Calculated properties

* tetragonal TbRu2B2 [I4/mmm]: PBEsol magnetization M 1.23 μB/atom
* delafossite copper scandium oxide [R-3m]: r2SCAN magnetization M 0.31 μB/atom
* rhombohedral TlFeB2O6 [R-3], on the lattice of InFeB2O6: r2SCAN magnetization M 0.50 μB/atom
* tetragonal MoHfFeAl [P4mm]: PBEsol magnetization M 0.22 μB/atom
* cubic Cs2KMoBr6 [Fm-3m]: PBEsol+SOC magnetization M 0.30 μB/atom
* trigonal EuLaPt2Zn2 [P-3m1]: PBEsol+U magnetization M 1.21 μB/atom
* rhombohedral PtNi3O6 [R3], +3% biaxial strain in the (0001) plane: PBEsol magnetization M 0.00 μB/atom
* orthorhombic CoAg7 [Fmmm]: r2SCAN magnetization M 0.00 μB/atom
* tetragonal Ti2Co3 [I4/mmm], on the lattice of Fe2Co3: r2SCAN magnetization M 0.55 μB/atom
* cubic Mo3Co [Pm-3n]: HSE12s magnetization M 0.75 μB/atom
* tetragonal MnCd3Se4 [P-42m], on the lattice of MnHg3Se4: HSE06 magnetization M 0.00 μB/atom
* rhombohedral LaCo2Al [R-3m], on the lattice of LaPd2Al: mBEEF magnetization M 0.77 μB/atom
* L12 Fe3Pt [Pm-3m], -3% biaxial strain in the (111) plane: PBEsol magnetization M 1.89 μB/atom [observed: unstrained Fe0.75Pt0.25 (Pm-3m): saturation moment per atom 2.15 μB]
* Hf3Co6Al2In [Immm]: vdW-DF magnetization M 0.25 μB/atom
* tetragonal Rb2CrF5 [P4/mmm]: HSE06 magnetization M 0.00 μB/atom
* tetragonal LaCoP [I4_1md], on the lattice of LaRhP: LDA magnetization M 0.00 μB/atom
* rhombohedral NiGeO3 [R-3]: BLYP magnetization M 0.40 μB/atom
* tetragonal TiPd5Si4 [P4/mmm]: BEEF-vdW magnetization M 0.09 μB/atom
* tetragonal Cu2InO4 [I4_1/a]: r2SCAN magnetization M 0.14 μB/atom
* La2Mn2O3Te2 [I4/mmm], on the lattice of La2Mn2O3Se2: optB86b-vdW magnetization M 0.00 μB/atom
* TiVS4 [P2/m], on the lattice of HfVS4: AM05+SOC magnetization M 0.17 μB/atom
* cubic Ba2IrNiO6 [Fm-3m], +3% biaxial strain in the (001) plane, other dimensions held: r2SCAN (remark: doubtful: two programs disagree under PBEsol) magnetization M 0.50 μB/atom
* orthorhombic CaFe2Si2 [Fmmm]: PBEsol magnetization M 0.27 μB/atom
* cubic TaZrMn4 [F-43m], on the lattice of HfZrMn4: rev-vdW-DF2+SOC magnetization M 0.50 μB/atom